| Formula | Symmetry | Case | Functional | Remark | net magnetization [μ_B/atom] | expt. |
|---|---|---|---|---|---|---|
| VIr2 | I41/amd | - | DFT (LDA) | - | 0.00 | - |
| VPd5Cu4 | P4/mmm, no. 123 | (101) slab, film thickness 11.8 Å | DFT-r2SCAN | - | 0.20 | - |
| ScCoPtGa | F-43m, no. 216 | - | WC | - | 0.24 | - |
| Pd5Ni7 | C2/m | (100) surface, 5.8 Å film | DFT-r2SCAN | - | 0.69 | - |
| Sc4Cr2MnReC2Si4 | P1 | - | DFT-PBEsol | - | 0.03 | - |
| BaIrSbO6 | P312 | (11-20) surface, 10.6 Å film | r2SCAN+D3(BJ) | - | 0.11 | - |
| Ni3Fe | P4/mmm, no. 123 | - | DFT (LDA) | - | 1.14 | Ni3Fe (Pm-3m): saturation moment per atom 1.183 μB (magnetic induction) |
| SrLaNiO4 | I4mm | - | DFT-HSE06 | - | 0.14 | - |
| Sc2Mn2SiGe | Pmn21, no. 31 | - | DFT-PBEsol | not the ground state | 0.48 | - |
| Mg2NiBr6 | C2/m, no. 12 | atomically thin sheet, 2L | HSE06+D3 | - | 0.22 | - |
| RuCo2Ni2 | C2/m, no. 12 | - | DFT-HSE06 | - | 1.43 | - |
| VSe2 | P-6m2, no. 187 | atomically thin sheet, 2L | optB88-vdW | - | 0.29 | - |
| Ba2MnO4 | I4/mmm, no. 139 | (100) slab, film thickness 9.8 Å | r2SCAN+rVV10 | not the ground state | 0.46 | - |
| Co3PdNi2 | P-6m2, no. 187 | - | DFT-PBEsol | - | 1.17 | - |
| CoPd2PtNi8B4 | Cm, no. 8 | - | HSE03 | - | 0.22 | - |
| Ca2MnN3 | P-1, no. 2 | (001) slab, film thickness 17.3 Å | BEEF-vdW | - | 0.16 | - |
| Zr2Fe8Si3Ge | Amm2 | - | HISS | - | 1.62 | - |
| TiMnPtAl | F-43m | (110) surface, 6.3 Å film | DFT (LDA) | doubtful | 0.60 | - |
| LuVO3 perovskite | - | (001) slab, film thickness 7.7 Å | DFT-r2SCAN | - | 0.40 | - |
| Cs2K2NiO4 | Cm, no. 8 | - | DFT-r2SCAN | - | 0.22 | - |
| RuNiCu2 | R3m, no. 160 | (11-20) slab, film thickness 6.4 Å | DFT-r2SCAN | doubtful: the cells may be in different spin or electronic states, so their differences needn't come from the stated change | 0.46 | - |
| FeCo3Ni3 | R3m, no. 160 | (11-20) slab, film thickness 4.9 Å | DFT-r2SCAN | - | 1.61 | - |
| Rb3Mn2Br7 | I4/mmm | (100) surface, 7.9 Å film | DFT-PBEsol | not the ground state | 0.83 | - |
| Mn3CuIn4 | I4/mmm, no. 139 | - | BEEF-vdW | not the ground state | 1.23 | - |
| Co5Ni2 | C2/m, no. 12 | (001) slab, film thickness 5.4 Å | DFT-PBEsol | - | 1.49 | - |
| SrMnTeO6 | P312, no. 149 | (11-20) slab, film thickness 5.1 Å | DFT-r2SCAN | - | 0.33 | - |
| Pt7Ni2 | - | (11-20) slab, ≈7-Å-thick layer, film plane {211} in the underlying cubic frame | SCAN+rVV10 | - | 0.45 | - |
| Pt2Co3Cu3 | C222 | - | rev-vdW-DF2 | - | 0.71 | - |
| FeRu3Co2Ni2 | Fmm2, no. 42 | - | HISS | - | 1.75 | - |
| NaPrS2 | R-3m | - | DFT-PBEsol | - | 0.50 | - |
| Hf2CrN3 | Immm, no. 71 | (001) slab, film thickness 9.2 Å | WC | - | 0.42 | - |
| Ca2RhF8 | C2/m, no. 12 | - | HSE12s | - | 0.09 | - |